First-principles data

Task: estimate the MACE-MPA-0 (machine-learned potential) result for MgB2S4 (I4/m).
Answer: V/N 18 A^3/atom

Task: estimate the DFT (r2SCAN) result for Hf4Zr3TiO4 (Cm).
Answer: V/N 15 A^3/atom

Task: estimate the DFT-PBEsol result for CuNi5Sb2 (I4/mmm).
Answer: V/N 13 A^3/atom

Task: estimate the DFT (r2SCAN) result for Sr2ZnSb2 (Ibam).
Answer: V/N 32 A^3/atom

Q: What does r2SCAN+D3(BJ) give for Bi5SbSe3Te6 (Cm)?
A: The V/N is 33 A^3/atom.

Task: estimate the hybrid DFT (HSE06) result for KLiCdO2 (C2/m).
Answer: V/N 15 A^3/atom

Task: estimate the DFT (r2SCAN) result for PtSO4 (Cmcm).
Answer: V/N 12 A^3/atom

Task: estimate the hybrid DFT (HSE06) result for RbInS2 (R-3m).
Answer: V/N 25 A^3/atom
Experimentally, RbInS2 (C2/c) has a volume of 29.33 Å³/atom (diffraction).

Q: What does rVV10 give for C14N2H6SeS (P1)?
A: The V/N is 11 A^3/atom.

Task: estimate the hybrid DFT (HSE06) result for AgInTe2 (Pna21).
Answer: V/N 34 A^3/atom
Experiment gives AgInTe2 (I-42d) a volume of 33.02 Å³/atom (diffraction).

Task: estimate the PET-OMat-S (machine-learned potential) result for Ag2Cd3HgAl2S8 (Pm).
Answer: V/N 24 A^3/atom

Q: What does DFT-PBEsol give for Ir4Ni4Pd (I4/mmm)?
A: The V/N is 13 A^3/atom.

Task: estimate the hybrid DFT (HSE06) result for inverse perovskite Ba3PbO.
Answer: V/N 33 A^3/atom
In experiments on it, the volume is 32.54 Å³/atom (diffraction).

Q: What does DFT-PBEsol give for Tl2ReCl2Br4 (C2/m) (remark: not the ground state)?
A: The V/N is 28 A^3/atom.

Task: estimate the DFT (r2SCAN) result for Ga3Al2N2P3 (I-4m2).
Answer: V/N 16 A^3/atom

Task: estimate the MACE-MPA-0 (machine-learned potential) result for Sc8As3PSb4 (I4/mmm).
Answer: V/N 23 A^3/atom

Task: estimate the DFT (r2SCAN) result for AgHg2InS4 (I-42m).
Answer: V/N 25 A^3/atom

Q: What does DFT-PBEsol give for NaBaAgSnSe4 (I-4)?
A: The V/N is 28 A^3/atom.

Task: estimate the DFT (LDA) result for PbCdSn2Se3S (Cm).
Answer: V/N 25 A^3/atom

Q: What does MACE-MPA-0 (machine-learned potential) give for Co2NiRu5Ge2Si6 (P1)?
A: The V/N is 13 A^3/atom.

Q: What does EAM (force field) give for Ni2Fe2Pd3 (Cm)?
A: The V/N is 13 A^3/atom.

Task: estimate the MEAM (force field) result for FeCoNi3 (R3m).
Answer: V/N 11 A^3/atom

Task: estimate the PET-OMat-S (machine-learned potential) result for Cs6AlSb3 (P21/m).
Answer: V/N 47 A^3/atom
Experimentally, Cs6AlSb3 (P21/m) has a volume of 44.02 Å³/atom (diffraction).

Task: estimate the r2SCAN+D3(BJ)-ATM result for Rb2VF2Cl4 (C2/m).
Answer: V/N 25 A^3/atom